{"compound": "magnesium vanadium oxide Mg2VO3", "space_group": "P-3m1", "method": "r2SCAN", "remark": "doubtful: a missing or small moment may come from starting with too little spin, or none", "unit-cell edge length a [Å]": 2.874, "unit-cell edge length c [Å]": 7.577, "theoretical density [g/cm^3]": 4.521, "mean nearest-neighbor separation [Å]": 2.064}
{"compound": "cadmium beryllium sulfide Cd3Be2S5", "space_group": "Imm2", "system": "lattice parameters set to Cd3Be2Se5 values", "method": "PET-OMat-S (machine-learned potential)", "Hill shear modulus [GPa]": 20.84, "VRH-averaged elastic modulus E [GPa]": 50.90, "Poisson's ratio from the Hill-averaged bulk and shear moduli": 0.221, "polycrystalline P-wave velocity [km/s]": 4.052, "transverse elastic wave velocity in the polycrystal [km/s]": 2.425, "elastic-constant Debye temperature TD [K]": 276.4}
{"compound": "Ir-Pt compound IrPt3", "space_group": "P4/nmm", "method": "PBEsol", "density of states within about 0.2 eV of the Fermi energy [states/eV per atom]": 1.456}
{"compound": "Co-Cu compound CoCu6", "space_group": "C2/m", "method": "MACE-MPA-0 (machine-learned potential)", "bulk modulus [GPa]": 138}
{"compound": "Ni5Te8", "space_group": "C2/m", "method": "LDA", "density of states within about 0.4 eV of the Fermi energy [states/eV per atom]": 0.593}
{"compound": "vanadium selenide V2Se3", "space_group": "P-31c", "method": "PET-OMat-S (machine-learned potential)", "enthalpy of formation [eV/atom]": -0.68}
{"compound": "barium bismuth arsenide Ba3BiAs4", "space_group": "Immm", "method": "optB88-vdW", "enthalpy of formation [eV/atom]": -0.90}
{"compound": "rubidium sodium tantalum oxide RbNaTa2O6", "space_group": "Amm2", "system": "lattice parameters set to KNaTa2O6 values", "method": "PBEsol", "remark": "doubtful", "harmonic average of the effective mass of holes over crystal directions [mₑ]": 1.501}
{"compound": "titanium indium bromide TiInBr6", "space_group": "R-3", "method": "rSCAN", "density of states within about 0.2 eV of the Fermi energy [states/eV per atom]": 0.342}
{"compound": "CrFe2S4", "space_group": "Cm", "method": "PBEsol+DMFT", "largest persistent d-electron local moment in the paramagnet [μ_B]": 2.959, "largest unscreened (instantaneous) d-shell local moment [μ_B]": 3.232}
{"compound": "GeAsSe", "space_group": "Pnna", "method": "rev-vdW-DF2", "volume per atom [Å3/atom]": 25.9, "experiment": "volume = 24.94 Å³/atom (diffraction)"}
{"compound": "niobium vanadium sulfide Nb3VS10", "space_group": "Pm", "method": "rev-vdW-DF2", "remark": "doubtful: the gap is so narrow that the bands may be crossed or inverted", "calculated bandgap energy [eV]": 0.14}
{"compound": "TiVN2", "space_group": "C2/m", "method": "PBEsol", "density of states within about 0.2 eV of the Fermi energy [states/eV per atom]": 0.383}
{"compound": "Cd6SnSiNF", "space_group": "F-43m", "method": "HSE06", "remark": "doubtful", "density of states within about 0.2 eV of the Fermi energy [states/eV per atom]": 0.268}
{"compound": "ordered PbI1.5Br0.5", "space_group": "P-3m1", "method": "PBEsol", "remark": "without LO-TO splitting", "highest phonon wavenumber at q = 0 (without LO–TO splitting) [cm^-1]": 122}
{"compound": "In2Ba3O5Se", "space_group": "P4/mmm", "method": "r2SCAN", "electron effective mass m* [mₑ]": 0.22}
{"compound": "tungsten ruthenium silicide WRu5Si4", "space_group": "P4/mmm", "method": "r2SCAN+rVV10", "calculated bandgap energy [eV]": 0.00}
{"compound": "AlSe (aluminium monoselenide)", "space_group": "P63mc", "system": "lattice parameters set to GaSe values", "method": "HSE06+D3(BJ)", "calculated Eg (direct) [eV]": 2.777}
{"compound": "C9H7N3", "space_group": "P-1", "method": "r2SCAN", "remark": "doubtful", "harmonic average of the effective mass of holes over crystal directions [mₑ]": 4.494}
{"compound": "purple plague (AuAl2)", "space_group": "Fm-3m", "method": "BEEF-vdW", "density of states within about 0.2 eV of the Fermi energy [states/eV per atom]": 0.308, "⟨vF⟩ [10⁵ m/s]": 10.97}
{"compound": "C6N6S3", "space_group": "P21", "system": "2 GPa", "method": "MS0", "electron effective mass m* [mₑ]": 1.23}
{"compound": "Cr-Zn compound CrZn12", "space_group": "Im-3", "method": "SevenNet-l3i5 (machine-learned potential)", "remark": "not the ground state; without LO-TO splitting", "highest phonon wavenumber at q = 0 (without LO–TO splitting) [cm^-1]": 219}
{"compound": "Mg2MnCl6", "space_group": "C2/m", "system": "no spin", "method": "r2SCAN+rVV10", "calculated bandgap energy [eV]": 0.00}
{"compound": "C3H9ClSi", "space_group": "P21/m", "system": "4 GPa", "method": "HSE06+D3", "volume per atom [Å3/atom]": 8.7, "experiment": "C3H9ClSi (P21/m) at ambient pressure: volume = 11.72 Å³/atom (157 K, diffraction)"}
{"compound": "VS2H", "space_group": "R3m", "method": "rVV10", "lowest zone-centre optic mode frequency (negative when imaginary) [cm^-1]": 233.6}
{"compound": "Zn2Sb2O7", "space_group": "C2/m", "system": "-1.2% strain applied along the [001] axis", "method": "HSE06", "maximum first-shell Sb–neighbour separation r_max [Å]": 2.016, "average strain perpendicular to the loading direction [%]": 0.397}
{"compound": "Au-Ag compound Au3Ag", "space_group": "Pmm2", "method": "WC", "calculated bandgap energy [eV]": 0.00}
{"compound": "TaMoCo3Cu", "space_group": "R3m", "method": "r2SCAN", "volume per atom [Å3/atom]": 12.8}
{"compound": "LiCN (lithium cyanide)", "space_group": "Pnma", "system": "under +2.4% shear between [001] and [010]", "method": "r2SCAN0", "calculated Eg (direct) [eV]": 8.447}
{"compound": "U3O8 (uranous-uranic oxide)", "space_group": "P-31m", "method": "PBEsol", "largest single-site spin moment (m_max) [μ_B]": 0.762, "relative energy E_rel (reference: Cmmm structure) [meV/atom]": 200.2}
{"compound": "NaCdI3", "space_group": "R-3", "method": "r2SCAN", "bulk modulus [GPa]": 19}
{"compound": "KYbBr3", "space_group": "Pm-3m", "system": "+1.5% biaxial strain in the (111) plane", "method": "HSE06", "remark": "4f levels left out", "calculated Eg (direct) [eV]": 5.270, "harmonic average of the effective mass of holes over crystal directions [mₑ]": 1.355, "average in-plane normal stress (+ tensile, − compressive) [GPa]": 0.444}